DFT results

HfTaN2 [P4/mmm] | r²SCAN | V/N: 11.1 Å^3/atom
Ti$_{2}$SrCaO$_{6}$ [P4/mmm] | PBE (remark: doubtful) | hole effective mass (harmonic mean over directions): 1.173 m_0
ZnHg$_{2}$S$_{2}$Se [P3m1], constrained to the Cd$_{2}$ZnS$_{2}$Se lattice | PBE | theoretical VBM–CBM gap: 0.00 eV
cubic perovskite TaSrO$_{3}$ [Pm-3m] | PBEsol | crystal density: 8.075 g/cc | mean nearest-neighbor separation: 2.178 Å | cell length a: 4.023 Å | ⟨d$_{NN}$⟩ (Sr site, 12-fold coordination): 2.845 Å [experiment: TaSrO3 (Pm-3m): a = 4.05 Å (film, 74 nm, FFT of cross-sectional TEM image)]
CuSrP [P6$_{3}$/mmc] | MACE-MPA-0 (machine-learned potential) | lowest Γ-point phonon frequency excluding acoustic modes (imaginary reported as negative): 86.27 1/cm
Ca2ZrTiO6 [P4mm] | PBE (remark: without LO-TO splitting) | top zone-centre optical mode: 794 1/cm
VTa$_{3}$S$_{10}$ [Pmm2] | optB88-vdW | near-Fermi-level density of states (DOS, window half-width ≈ 0.4 eV): 0.471 states/eV per atom
Cd2Zn3Se2Te3 [Cm] | PBE | V/N: 29.5 Å^3/atom
TiSc$_{2}$PbO$_{6}$ [R32] | MACE-MPA-0 (machine-learned potential) | lowest Γ-point phonon frequency excluding acoustic modes (imaginary reported as negative): -312.4 1/cm
VMnN$_{2}$Br$_{2}$ [P-6m2] | rev-vdW-DF2 | formation energy: -0.35 eV per atom
VW4Ge3Si7 [Cm], -1.2% biaxial strain in the (100) plane | PBEsol | d$_{max}$ from W to its first coordination shell: 2.776 Å | out-of-plane strain ε$_{⊥}$ for the (100) orientation: 0.429 %
TaHfSi$_{2}$ [P4/mmm] | LDA | elastic-constant Debye temperature T$_{D}$: 324.5 K
SnZnCdO$_{4}$ [Pmma] | MACE-MPA-0 (machine-learned potential) (remark: without LO-TO splitting) | top zone-centre optical mode: 635 1/cm
Al$_{2}$ScN$_{3}$ [P6$_{3}$mc], under +2.25% shear between [1-100] and [11-20] | MACE-MPA-0 (machine-learned potential) | strain energy per atom: 1.731 meV atom⁻¹ | tangential stress: 2.069 GPa
Ge$_{6}$SeTe$_{5}$ [Cm], (001)-plane biaxial strain: +1% | LDA | theoretical VBM–CBM gap: 0.39 eV
LiAsO2 [P4mm] | rev-vdW-DF2 | crystal density: 3.874 g/cc | mean nearest-neighbor separation: 1.927 Å | cell length a: 3.648 Å | c-axis lattice parameter: 3.668 Å | ⟨d$_{NN}$⟩ (As site, 4-fold coordination): 1.981 Å